Simulation summary

Crystal; Symmetry; System; Theory; Result; expt.
Sc2AgZn; P4/mmm; -; vdW-DF3-opt1; "electronic DOS in a window of about ±0.2 eV centered on the Fermi energy 0.835 states/eV per atom; ⟨v_F⟩ 2.610 10⁵ m/s"; -
Pb₄MgS₄Se; C2/m, monoclinic; -; r2SCAN+rVV10; average volume per atom 25.1 A^3/atom; -
BaSiN2; Cmce; -; LAK; calculated E_g 3.58 eV; optical gap 4.1 eV (roughly, at an unstated temperature)
SnHgCuNaSe₄; I4̄, tetragonal; biaxial ε_∥ = -1.2%, (110) plane; SevenNet-0 (machine-learned potential); average volume per atom 28.3 A^3/atom; -